{"compound": "OZn", "system": "-0.5% (0001) biaxial strain", "method": "PW91", "cell volume per atom [A^3/atom]": 12, "lab value": "unstrained OZn (P63mc): volume 11.80 Å³/atom (diffraction)"}
{"compound": "C54 Si2Ti", "space_group": "Fddd, No. 70", "system": "4 GPa", "method": "PET-OMAD-S (machine-learned potential)", "Voigt–Reuss–Hill shear modulus [GPa]": 108.3, "Young's modulus (Voigt–Reuss–Hill average) [GPa]": 263.9, "ν_H": 0.218, "longitudinal acoustic velocity (polycrystalline average) [km s⁻¹]": 8.364, "polycrystalline shear wave velocity [km s⁻¹]": 5.022, "Debye temperature from elastic constants [K]": 696.2, "lab value": "Si2Ti (Fddd): longitudinal speed of sound 8.63 km/s (at room temperature, from the elastic constants, on a single crystal), transverse speed of sound 5.34 km/s (at room temperature, from the elastic constants, on a single crystal); Si2Ti (Fddd) at ambient pressure: shear modulus 116.9 GPa (single crystal, Hill average of Nakamura's measured elastic constants), Young's modulus 272 GPa (293 K), Poisson's ratio 0.188 (single crystal, Hill average of Nakamura's measured elastic constants), Debye temperature 727 K (single crystal, from elastic constants, Hill average of Nakamura's measured single-crystal elastic constants)"}
{"compound": "CdTe", "system": "+1.5% (001) biaxial strain", "method": "PBE+D3(BJ)", "effective mass of electrons [mₑ]": 0.06, "lab value": "unstrained CdTe (F-43m): electron mass 0.1 m_e (298 K)"}
{"compound": "MgGeN2", "space_group": "R-3m", "method": "PET-MAD-S 1.6+D3(BJ) (machine-learned potential)", "E_f [eV per atom]": -0.6}
{"compound": "AlBN2", "space_group": "P-4m2, No. 115", "system": "-1% (110) biaxial strain", "method": "GGA-PBEsol", "ν_H": 0.234, "longitudinal acoustic velocity (polycrystalline average) [km s⁻¹]": 12.31, "polycrystalline shear wave velocity [km s⁻¹]": 7.253, "Debye temperature from elastic constants [K]": 1198}
{"compound": "half-Heusler PtSbY", "system": "0.5 GPa", "method": "DFT-LDA", "cell volume per atom [A^3/atom]": 23, "lab value": "PtSbY (F-43m) at ambient pressure: volume 23.05 Å³/atom (diffraction)"}
{"compound": "BrCsF6", "space_group": "R-3, No. 148", "method": "GGA-PBEsol", "Voigt–Reuss–Hill shear modulus [GPa]": 6.06, "Young's modulus (Voigt–Reuss–Hill average) [GPa]": 15.35, "C11 [GPa]": 21.51, "C12 [GPa]": 5.24, "C13 [GPa]": 4.10}
{"compound": "C2SiTi", "space_group": "R3m, No. 160", "method": "PBE0", "calculated band gap E_g [eV]": 2.8}
{"compound": "Al3N2P", "space_group": "P3m1, No. 156", "method": "GGA-PBEsol", "bulk modulus B_0 [GPa]": 128}
{"compound": "B2 AgSc", "system": "10 GPa", "method": "PET-MAD-S 1.6 (machine-learned potential)", "cell volume per atom [A^3/atom]": 18, "lab value": "AgSc (Pm-3m) at ambient pressure: volume 19.86 Å³/atom (diffraction)"}
{"compound": "hcp Zn", "space_group": "P63/mmc", "system": "-1.2% biaxial strain in the (0001) plane", "method": "r²SCAN", "average band velocity magnitude at E_F [10⁵ m/s]": 14.23, "Drude plasma energy ħω_p averaged over directions [eV]": 9.395, "Drude plasma frequency for light polarized in the basal plane [eV]": 8.538, "free-carrier plasma energy in the c direction [eV]": 10.91, "orientation-averaged ρλ product [10⁻¹⁶ Ω m²]": 9.210, "resistivity–mean free path product in the basal plane [10⁻¹⁶ Ω m²]": 10.67, "lab value": "unstrained Zn (P63/mmc): plasma energy 10 eV"}
{"compound": "CHf2N2Ti", "space_group": "P-3m1, No. 164", "system": "in the Hf2ZrCN2 lattice", "method": "DFT-LDA", "electronic DOS in a window of about ±0.2 eV centered on the Fermi energy [states/eV per atom]": 0.355}
{"compound": "CMoRuSi", "space_group": "P3m1, No. 156", "method": "GGA-PBE", "electronic DOS in a window of about ±0.2 eV centered on the Fermi energy [states/eV per atom]": 0.978, "average band velocity magnitude at E_F [10⁵ m/s]": 2.253}
{"compound": "pyrite FeS2", "method": "vdW-DF-cx", "calculated band gap E_g [eV]": 0.3}
{"compound": "rock-salt NZr", "method": "DFT-LDA", "cell volume per atom [A^3/atom]": 12, "lab value": "volume 11.99 Å³/atom (diffraction)"}
{"compound": "Cd2SSe", "space_group": "P-4m2, No. 115", "system": "under uniaxial strain of +2% in the [001] direction, other dimensions fixed", "method": "GGA-PBEsol", "effective mass of electrons [mₑ]": 0.07}
{"compound": "AgGa2Ti", "space_group": "P3m1, No. 156", "method": "MACE-MPA-0 (machine-learned potential)", "remark": "doubtful: the cell is unstable against strain in DFT", "C44 [GPa]": 10.20, "ν_H": 0.406, "longitudinal acoustic velocity (polycrystalline average) [km s⁻¹]": 3.787, "polycrystalline shear wave velocity [km s⁻¹]": 1.503, "Debye temperature from elastic constants [K]": 196.6}
{"compound": "HfSiC2", "space_group": "P3m1", "method": "DFT-LDA", "remark": "without LO-TO splitting", "highest-frequency Γ mode without LO–TO splitting [cm^-1]": 792}
{"compound": "BaCu2S2", "space_group": "I4/mmm", "method": "GGA-PBEsol", "E_f [eV per atom]": -1.0}
{"compound": "Ru", "system": "3 GPa", "method": "PET-OMAD-S (machine-learned potential)", "Voigt–Reuss–Hill shear modulus [GPa]": 197.8, "Young's modulus (Voigt–Reuss–Hill average) [GPa]": 496.6, "C11 [GPa]": 602.1, "C12 [GPa]": 183.0, "C13 [GPa]": 204.6, "C33 [GPa]": 659.2, "lab value": "Ru (P63/mmc) at ambient pressure: Young's modulus 414 GPa (annealed), C11 576.3 GPa, C12 188 GPa, C13 175 GPa (single crystal, 295 K, picosecond acoustics); Ru (hexagonal, P63/mmc) at ambient pressure: shear modulus 170 GPa (293 K), C33 640.5 GPa (single crystal, 293 K, ultrasonic)"}
{"compound": "BiCs3", "space_group": "Fm-3m, No. 225", "method": "GGA-PBEsol", "remark": "without LO-TO splitting", "highest-frequency Γ mode without LO–TO splitting [cm^-1]": 63}
{"compound": "zinc-blende SZn", "space_group": "F-43m, No. 216", "system": "under uniaxial strain of -1.5% in the [111] direction", "method": "GW (G0W0@PBE)", "calculated minimum direct band gap [eV]": 3.342, "lab value": "unstrained SZn (sphalerite, F-43m): band gap 3.54 eV (298 K)"}
{"compound": "Co2Ge2Y", "space_group": "I4/mmm, No. 139", "method": "GGA-PBEsol", "electronic DOS in a window of about ±0.2 eV centered on the Fermi energy [states/eV per atom]": 0.671}
{"compound": "L10 AuCu", "space_group": "P4/mmm, No. 123", "method": "MACE-MPA-0 (machine-learned potential)", "lowest optical-branch frequency at the BZ center (negative for an imaginary mode) [cm^-1]": 138.2}
{"compound": "GaInN3Sc", "space_group": "P3m1, No. 156", "system": "+2.25% biaxial (0001) strain at constant perpendicular cell length", "method": "HSE", "calculated band gap E_g [eV]": 2.5}
{"compound": "BaSi", "space_group": "Cmcm, No. 63", "method": "GGA-PBEsol", "electronic DOS in a window of about ±0.2 eV centered on the Fermi energy [states/eV per atom]": 0.336, "Drude plasma energy ħω_p averaged over directions [eV]": 2.012, "orientation-averaged ρλ product [10⁻¹⁶ Ω m²]": 50.36}
{"compound": "calcite-type CO3Zn", "method": "mBJ", "effective mass of electrons [mₑ]": 0.89}
{"compound": "BaF4Sr", "space_group": "P4/mmm, No. 123", "method": "GGA-PBEsol", "polycrystalline shear wave velocity [km s⁻¹]": 2.495, "Debye temperature from elastic constants [K]": 319.5}
{"compound": "AuCuPd2Sn", "space_group": "P3m1, No. 156", "method": "r²SCAN", "c-axis resistivity scaling figure of merit (ρ_0λ) [10⁻¹⁶ Ω m²]": 11.93}
{"compound": "rhombohedral Al4C3", "space_group": "R-3m", "system": "-0.8% biaxial strain in the (0001) plane", "method": "PET-OMat-S (machine-learned potential)", "cell volume per atom [A^3/atom]": 11, "lab value": "unstrained Al4C3 (R-3m): volume 11.42 Å³/atom (diffraction)"}
{"compound": "RuSiO4", "space_group": "I41md", "method": "GGA-PBEsol", "longitudinal acoustic velocity (polycrystalline average) [km s⁻¹]": 9.124, "polycrystalline shear wave velocity [km s⁻¹]": 5.065, "Debye temperature from elastic constants [K]": 805.2}
{"compound": "PtSc", "space_group": "Pm-3m, No. 221", "system": "in the ScRu lattice", "method": "rev-vdW-DF2", "calculated band gap E_g [eV]": 0.0, "lab value": "unstrained PtSc (CsCl type, Pm-3m): band gap 0 eV (a metal, no gap)"}